Computed values

formula  space group  functional  bulk modulus [GPa]  measured
Y2S3  R-3m  r2SCAN+D4  31  -
Na5Nd4Au(BO3)6  Cm  r²SCAN  96  -
MgScReN4  Imma  r²SCAN  183  -
Ni9ZnGa2  P4/mmm  r²SCAN  200  -
CaBeO2  I-42d  r²SCAN  137  -
ordered Ta0.5Nb0.5Re  Fm-3m  PBEsol  295  -
ZrWGe4  P6422  r²SCAN  150  -
BaNi5Ga3  P6_3/mmc  r²SCAN  102  -
Cr4ZrN5  R-3m  r²SCAN  262  -
Ta5B2C4  P6_3/mmc  r²SCAN  334  -
HgF2  P-3m1  r2SCAN+D4  43  HgF2 (Fm-3m): bulk modulus 94.4 GPa (powder, high-pressure X-ray diffraction)
Mn3FeCo4  R-3m  r²SCAN  208  -
Be2SnGe2As2Te  P-4m2  r2SCAN+rVV10  67  -
Pa2CF  R-3m  r2SCAN+rVV10  135  -
Zn12Sn5Si7N24  C2  r²SCAN  185  -
NaSr6O6(O2)  P2_1/m  PBEsol  74  -